DFT results

| Compound | Space group | System | observed | Theory | Remark | Result |
|---|---|---|---|---|---|---|
| Al4C4Si | Pnma, orthorhombic | - | - | r2SCAN+rVV10 | - | net moment 0.00 μB per atom |
| TiCrAs | P-62m | compare: mixture | - | RPBE against the same mixture relaxed again | - | energy in RPBE above the mixture of its competing phases 73 meV per atom |
| Co2MnGe | Pmn21 | - | Co2MnGe (Fm-3m): formation enthalpy -126.4 kJ/mol, or -0.3275 eV/atom (powder, 298 K, high-temperature direct synthesis calorimetry) | r²SCAN | - | energy of formation -0.11 eV per atom |
| cesium aluminum oxide (CsAlO2) | Fd-3m, cubic | - | - | G0W0 from r2SCAN | - | calculated excess of the least direct gap over the band gap by G0W0, before the exciton 0.01 eV |
| Ca2PI | R-3m | - | - | HSE | - | energy of formation -1.55 eV per atom |
| F2IKO2 | Pca21, orthorhombic | - | - | diffusion Monte Carlo on cohesion (with LDA's fixed nodes) | - | cohesive energy by diffusion Monte Carlo 3.02 eV per atom |
| thulium telluride (TmTe5) | Cmcm, orthorhombic | - | - | HSE | 4f levels left out | calculated band gap 0.00 eV |
| ScCoGe3 | Cmmm | (021) surface, no spin | - | r²SCAN | - | surface energy 1.24 J/m² |
| LuPdGa | P-62m | - | - | r²SCAN | - | energy of formation -0.90 eV per atom |
| BeP4Si2Zn | I-42m, tetragonal | - | - | AFQMC on cohesion (against r2SCAN) | - | correction by AFQMC to the cohesive energy 0.05 eV per atom |
| lanthanum titanium nitride (La2TiN3) | C2/c, monoclinic | - | - | r²SCAN | - | density 6.34 g/cm³; energy above competing phases 23 meV/atom; cohesive energy 6.13 eV/atom; states at Fermi level 0.36 per eV per atom |
| tetragonal double perovskite Ba2O6TaY | - | - | - | derived from the RPA on formation and cohesion (on r2SCAN's orbitals) | - | formation energy per O atom by the RPA -5.82 eV |
| AlCdSSb | Pca21, orthorhombic | light: sun, lifetime: 1, gap: G0W0, bands: semilocal | - | a photovoltaic cell's simulation (drift-diffusion, with G0W0's gap and AMSET on r2SCAN's bands) | - | cell efficiency in sunlight 14.2 %; open-circuit voltage in sunlight 1.34 V; short-circuit current per watt in sunlight 126 mA/W; fill factor in sunlight 84 % |
| Li8Bi2Te | Immm | - | - | r²SCAN | - | shear modulus 22 GPa; Young's modulus 53 GPa |
| calcium hafnium oxide (Ca2HfO4) | Pbam, orthorhombic | - | - | r²SCAN | - | volume 13.1 Å³ per atom |
| CaMnO6Si2 | C2/c, monoclinic | - | density 3.56 g/cm³ (johannsenite) | r2SCAN+U | - | density 3.55 g/cm³ |
| Hg3ZnS4 | P-43m | - | - | r2SCAN+rVV10 | - | net moment 0.00 μB per atom |
| LiCa2C3H | P4/mbm, tetragonal | - | - | HSE | - | calculated band gap 2.00 eV |
| SiAs4S8 | F-43m | - | - | the RPA on formation and cohesion (on r2SCAN's orbitals) | - | cohesive energy by the RPA 3.11 eV per atom; formation energy by the RPA -0.22 eV per atom |
| RbNa(OH)2 | I4/mcm | - | - | r2SCAN+rVV10 | - | density 3.09 g/cm³; energy above competing phases 17 meV/atom; cohesive energy 3.50 eV/atom |
| chalcopyrite As2GeMg | - | - | - | HSE | - | calculated least direct gap 1.57 eV |
| As2Ba2O8Sr | R-3m, rhombohedral | - | - | r²SCAN | - | calculated band gap 5.15 eV |
| zirconium sulfide (Zr3S) | Cmcm, orthorhombic | (010) facet | - | r²SCAN | - | work function 3.58 eV |
| CNNaO | Cm, monoclinic | - | - | DD-RSH-CAM | - | calculated excess of the least direct gap over the band gap by DD-RSH-CAM 0.19 eV |
| V2RuB2 | P4/mbm | - | - | r²SCAN | - | volume 10.0 Å³ per atom |
| aluminum vanadium oxide (Al2VO5) | C2/c, monoclinic | - | - | r2SCANh | - | calculated least direct gap 2.50 eV; density 4.22 g/cm³; energy above competing phases 36 meV/atom |
| ilmenite-type CoMnO3 | - | - | - | r²SCAN | - | volume 9.5 Å³ per atom |
| C6H12PN3 | R3m, rhombohedral | - | - | r²SCAN | - | energy of formation -0.04 eV per atom |
| As2S2Te | C2, monoclinic | - | - | HSE | - | calculated least direct gap 1.76 eV |
| lead cadmium fluoride (PbCdF6) | R-3, rhombohedral | - | - | the RPA on formation and cohesion (on r2SCAN's orbitals) | - | cohesive energy by the RPA 3.13 eV per atom; formation energy by the RPA -2.09 eV per atom |
| Ba2C6MgN6O6 | R-3, rhombohedral | - | - | r²SCAN | - | net moment 0.00 μB per atom |
| intermetallic NbVCo | Amm2, orthorhombic | - | - | r²SCAN | - | net moment 0.00 μB per atom |